Calculated properties

HSE06 gives La2Zn2AlGa (Cm, monoclinic) an E_form of -0.56 eV per atom.

vdW-DF-C09 gives TiPt5 (Cmmm, orthorhombic) (remark: doubtful: it includes the strain energy of another functional's geometry) an E_form of -0.64 eV per atom.

OFR2 gives MgP4O8 (P-1, triclinic) (remark: doubtful: it includes the strain energy of another functional's geometry) an E_form of -1.42 eV per atom.

PBEsol gives Fe3PdP (Pm-3m) an E_form of 0.32 eV per atom.

SevenNet-l3i5 (machine-learned potential) predicts that TiIr4Pt (F-43m, cubic) has an E_form of -0.03 eV per atom.

PBEsol+D3(BJ) gives In5As3S2O (Pmm2, orthorhombic) (remark: doubtful: it includes the strain energy of another functional's geometry) an E_form of -0.40 eV per atom.

HSE06 gives BAl3P2Sb2 (Cm) an E_form of -0.16 eV per atom.

RPA@PBEsol predicts that TiMo2Mn (F-43m) (remark: doubtful: it includes the strain energy of another functional's geometry) has an E_form of -0.13 eV per atom.

HSE06 predicts that MoCr8 (I4/mmm, tetragonal) has an E_form of 0.96 eV per atom.

vdW-DF-cx gives K4NaLi3S2Se2 (Fmm2, orthorhombic) an E_form of -1.34 eV per atom.

r2SCAN+D3(BJ) gives ordered InSb0.5As0.5 (P-4m2, tetragonal) an E_form of -0.27 eV per atom.

rVV10 gives Ca3Ga3Ge2SbO14 (P321, trigonal) (remark: doubtful: it includes the strain energy of another functional's geometry) an E_form of -2.26 eV per atom.

r2SCAN+SOC predicts that Cu2Hg2Sc2TeS5 (P1, triclinic) has an E_form of -0.91 eV per atom.

WC gives In4N2PAs (P3m1, trigonal) (remark: doubtful: it includes the strain energy of another functional's geometry) an E_form of 0.09 eV per atom.

MACE-MPA-0 (machine-learned potential) gives SrHfO3 (R-3c, rhombohedral) an E_form of -3.55 eV per atom. Measurements on SrHfO3 (Pnma) find a formation enthalpy of -1784 kJ/mol (298 K, Kubaschewski's thermochemical tables).

r2SCAN gives Ca4Mn4Sn3Ge (I4mm, tetragonal) (remark: not the ground state; doubtful) an E_form of -0.49 eV per atom.

WC gives ordered Sr0.5Ca0.5O2 (C2, monoclinic) (remark: doubtful: it includes the strain energy of another functional's geometry) an E_form of -2.01 eV per atom.

RPA@r2SCAN predicts that LiNbRhTl (F-43m, cubic) has an E_form of -0.22 eV per atom.

PBEsol predicts that Hf2CoN (Cmcm, orthorhombic) has an E_form of -1.02 eV per atom.

PET-OMAD-S (machine-learned potential) gives BaCu2SnS2Se2 (C2, monoclinic) an E_form of -0.74 eV per atom.

rVV10 predicts that CdGaAlSeS2Te (P1, triclinic) has an E_form of -0.73 eV per atom.

HSE06 predicts that Ru2GeSn (P4/mmm) has an E_form of -0.29 eV per atom.

MACE-MPA-0 (machine-learned potential) gives Ta2MoCu6Al3 (Cmmm, orthorhombic) an E_form of -0.10 eV per atom.

optB88-vdW predicts that TaPt2S2Se4 (P3m1, trigonal) (remark: doubtful: it includes the strain energy of another functional's geometry) has an E_form of -0.56 eV per atom.